MnZnTe2 [P-4m2] / DFT-PBEsol / a-axis length 4.285 angstrom / c 6.193 angstrom / crystal density 5.485 g cm⁻³ / ⟨d_NN⟩ 2.638 angstrom / shortest Te–X distance (X in the first shell) 2.633 angstrom / longest Te–X distance (X = first-shell neighbor) 2.653 angstrom
hexagonal ordered Ge1.5Si1.5N4 [P-6, No. 174], under biaxial strain of -2% in the (0001) plane / HSE06@PBE / calculated smallest direct gap 5.026 eV
BrF3 [Cmc21], +1% uniaxial strain along [001] / DFT (LDA) / hole conductivity effective mass (directional harmonic mean) 1.895 m0
tetragonal InGa2N3 [I-4m2, No. 119] / DFT-PBEsol (remark: without LO-TO splitting) / highest optical phonon frequency at Γ 643 cm^-1
monoclinic ordered In0.25Sc0.25Al0.5N [Cm, No. 8] / DFT-PBEsol / m_e* 0.26 m0
trigonal PdNi3Si2 [P-3m1, No. 164] / DFT-PBE / volume 11.9 A^3/atom
trigonal Bi2SbS3 [P-3m1, No. 164] / WC (remark: doubtful) / density of states at the Fermi energy 0.523 states/eV per atom
WSeS [P-3m1] / DFT-r2SCAN / hole conductivity effective mass (directional harmonic mean) 0.683 m0
monoclinic Mg5Zn2O7 [C2/m, No. 12], ε_biax = +3% in the (100) plane, all other strains zero / DFT-PBE / ⟨d_NN⟩ 2.150 angstrom / shortest O–X distance (X in the first shell) 2.129 angstrom / longest O–X distance (X = first-shell neighbor) 2.213 angstrom
LiSbOSe [R3m] / DFT-HSE06 / calculated E_gap 1.98 eV
zinc-blende InP, ε_biax = +2% in the (001) plane, all other strains zero / rev-vdW-DF2 / total energy per atom referenced to zero strain 8.342 meV per atom / avg. in-plane stress (+ = tension) 2.483 GPa
rock-salt TiC [Fm-3m] / DFT-PBEsol / electronic DOS in a window of about ±0.2 eV centered on the Fermi energy 0.151 states/eV per atom / mean carrier speed at the Fermi energy 5.609 10⁵ m/s / shear modulus (VRH average) 190.2 GPa / isotropic Young's modulus in the Voigt–Reuss–Hill (VRH) scheme 461.0 GPa / c11 556.4 GPa / c12 121.8 GPa; vs experiment: shear modulus 182 GPa (cubic, polycrystal, 293 K), Young's modulus 448 GPa (bulk value), C11 500 GPa (NaCl structure), C12 113 GPa (cubic, single crystal, 298 K)
B-Nb2O5 [C2/c], +1.6% uniaxial strain along [010] / PET-OMat-S+D3(BJ) (machine-learned potential) / volume 12.5 A^3/atom; vs experiment: unstrained Nb2O5 (C2/c): volume 11.91 Å³/atom (diffraction)
monoclinic Na5InGe2 [P2_1/m, No. 11] / DFT-PBEsol (remark: doubtful: the average over energy may be far from the value at the Fermi level itself, and can even change the other way) / electronic DOS in a window of about ±0.4 eV centered on the Fermi energy 0.177 states/eV per atom
hexagonal Y2SeTe2 [P-6m2, No. 187] / DFT-PBE / crystal density 4.711 g cm⁻³ / ⟨d_NN⟩ 2.954 angstrom / a-axis length 4.612 angstrom / c 9.796 angstrom / mean distance d_avg of the 3 nearest atoms from the Se site 2.663 angstrom
trigonal Te [P3_121, No. 152], ε_biax = +2.4% in the (0001) plane, all other strains zero / PBE+D3(BJ) (remark: without LO-TO splitting) / highest optical phonon frequency at Γ 127 cm^-1; vs experiment: unstrained Te (P3221): highest zone-centre phonon 142 cm⁻¹ (Raman)
CoSi2 [I4/mmm] / WC / electronic DOS in a window of about ±0.2 eV centered on the Fermi energy 0.350 states/eV per atom / mean carrier speed at the Fermi energy 5.893 10⁵ m/s
B2 TiRh [Pm-3m] / DFT-PBEsol / volume 14.6 A^3/atom; vs experiment: TiRh (P4/mmm): volume 14.95 Å³/atom (diffraction)
monoclinic CoPdNi2 [C2/m, No. 12], under uniaxial strain of -1% in the [100] direction / DFT-PBE / electronic DOS in a window of about ±0.2 eV centered on the Fermi energy 1.267 states/eV per atom / mean carrier speed at the Fermi energy 2.515 10⁵ m/s / spin polarization P close to the Fermi level -76.21 % / maximum site-projected spin moment 1.824 μ_B / total energy per atom referenced to zero strain 1.088 meV per atom / σ (uniaxial, tension positive) -2.598 GPa
SrAl2GeO6 [P4/mmm], at 2 GPa / PET-OMat-S (machine-learned potential) / volume 10.7 A^3/atom
trigonal Ga3PAs2 [P3m1, No. 156] / HSE06@PBE / calculated smallest direct gap 1.617 eV
Ta2O5 [P21/m], on the lattice of V2O5 / PBE+D3(BJ) / ⟨d_NN⟩ 1.834 angstrom / average Ta-site bond length (first coordination sphere) 1.851 angstrom
tetragonal KSbO2S [P4mm, No. 99] / PET-OMat-S (machine-learned potential) / shear modulus (VRH average) 30.76 GPa / isotropic Young's modulus in the Voigt–Reuss–Hill (VRH) scheme 77.71 GPa / c11 118.4 GPa / c12 65.91 GPa / c13 29.58 GPa / c33 57.53 GPa
trigonal YScGaN3 [P3m1, No. 156], under uniaxial strain of +2% in the [11-20] direction / DFT-HSE06 / calculated smallest direct gap 2.903 eV